Calculated properties

At the HSE06 hybrid DFT level, the Ta_Hf-Al_Hf associate in ferroelectric orthorhombic hafnium oxide (remark: some electrons of Al_Hf–Ta_Hf(-8) may be the host's own; Al_Hf–Ta_Hf(-8) may not be converged; shallow levels aren't counted) shows a lowest stable charge of -8 e.
According to r2SCAN meta-GGA, the (0001) surface plane of hexagonal ZrAuZn4 in #191 (Au termination above 2 Zn) has a work function of 3.88 eV.
According to r2SCAN meta-GGA, the (1 0 0) surface plane of orthorhombic ditantalum silicide in #62 (Ta termination above 2 Si) has a work function of 3.66 eV.
At the r2SCAN meta-GGA level, the (0001) surface plane of rhombohedral SrNb2O3(PO4)2 in #166 (half a plane of Sr termination above O) shows an outer atoms move out from slab middle (Sr) of -0.32 Å.
At the r2SCAN meta-GGA level, the (100) surface of Sr3Zn2In4 in C2/m (ending in half a plane of Sr over In) shows an outer atoms move out from slab middle (Sr) of -0.27 Å.
At the r2SCAN+rVV10 with HSE06 band edges level, H_i in altaite (lead telluride) shows a zero phonon line (electron capture at charge 0) of 0.79 eV and a relaxation energy (electron capture at charge 0) of 0.88 eV.
At the r2SCAN+rVV10 level, the (3 2 1) surface plane of B2 cesium chloride (CsCl termination above CsCl) shows a surface energy of 0.29 J/m2.
According to r2SCAN meta-GGA, Al at infinite dilution in tetragonal LaB2C2 in #127 (remark: it replaces B; with a chemical potential of -0.83 eV for the replaced atom) has a heat of solution from its element of 1.93 eV.
At the PBE0 level, the v_Al-Ca_Al associate in sapphire (alumina) (remark: Ca_Al–v_Al(-4) may not be converged; Ca_Al–v_Al can rearrange into a lower defect) shows a transition level above valence band (-3/-4) of 3.12 eV.
According to r2SCAN+rVV10 with HSE06 band edges, Al_Y in triclinic Ba2YAlSe5 in #2 (Δμ at the growth limit of lowest defect ΔH_f) has a formation energy with Fermi level in mid gap of 0.52 eV.
At the r2SCAN+rVV10 level, the (1 0 0) surface plane of orthorhombic BaAg2Te2 in #62 (Ba termination above Te) shows a tensile surface stress averaged over directions of -0.8 N/m.
According to HSE06 hybrid DFT, v_Ag in hexagonal CaAgP in #189 has a transition level above valence band (0/-1) of 0.02 eV and a transition level below conduction band (0/-1) of 0.13 eV.
At the r2SCAN with HSE06 band edges level, O_i in NASICON-type NaSn2(PO4)3 in #167 (Δμ at the growth limit of lowest defect ΔH_f) (remark: further charges may be stable) shows a formation energy with Fermi level at valence band top (charge +2) of 2.58 eV, a formation energy with Fermi level at valence band top (charge +1) of 2.03 eV, a formation energy with Fermi level at valence band top (charge 0) of 3.25 eV, a formation energy with Fermi level at valence band top (charge -1) of 6.85 eV and a formation energy with Fermi level at valence band top (charge -2) of 10.28 eV.
At the r2SCAN+U level, the (0 0 1) surface plane of triclinic SrZnNi(PO4)2 in #2 (Sr termination above O) shows an outer atoms move out from slab middle (Sr) of -0.34 Å.
At the HSE06 hybrid DFT level, Na_i in rutile (titanium dioxide) (remark: further charges may be stable) shows a transition level above valence band (+1/0) of 3.11 eV and a transition level below conduction band (+1/0) of 0.30 eV.
At the r2SCAN meta-GGA level, Sb at infinite dilution in trigonal diiron silicide in #164 (remark: it replaces Si; with a chemical potential of -0.39 eV for the replaced atom) shows a heat of solution from its element of 2.34 eV.
At the r2SCAN+rVV10 level, the (010) surface of Bi5Nb3O15 in Pnc2 (ending in O over half a plane of O and O) shows an outer atoms move out from slab middle (O) of -0.26 Å.
According to r2SCAN with HSE06 band edges, substitutional Tm on the Ga site in luzonite Ga0.75Al0.25As (in the growth environment that most promotes this defect) has a formation energy with Fermi level at valence band top (charge +1) of 2.71 eV, a formation energy with Fermi level at valence band top (charge 0) of 2.15 eV and a formation energy with Fermi level at valence band top (charge -1) of 4.45 eV.
At the r2SCAN meta-GGA level, double perovskite Ca2TiSiO6 shows a volume of 10.2 Å³/atom. Experiment gives it a volume of 10.17 Å³/atom (diffraction).
At the r2SCAN meta-GGA level, the Y_Zr-F_O associate in zircon-type ZrSiO4 (remark: the host may rearrange around F_O–Y_Zr(-2)) shows a transition level above valence band (0/-2) of 4.95 eV.
At the r2SCAN meta-GGA level, Cd/Cu site exchange in wurtzite-stannite Cu2CdSiS4 (charge: 0) shows an energy to exchange two nearby atoms of 0.43 eV.
At the r2SCAN with HSE06 band edges level, Br_Se in ullmannite-type IrSbSe in #198 (remark: further charges may be stable) shows a transition level above valence band (+1/0) of 1.87 eV and a transition level below conduction band (+1/0) of 0.04 eV.
At the HSE06 hybrid DFT level, the (11-20) surface of BaAg2MgV2O8 in P-3 (ending in half a plane of O over half a plane of O and O, from the bulk band edges) shows an electron affinity of 2.78 eV.
At the r2SCAN meta-GGA level, the (110) surface of zircon-type YAsO4 in I41/amd (ending in 2 O over YAs) shows a filled surface states above valence top of 0.44 eV and a tensile surface stress averaged over directions of 1.8 N/m.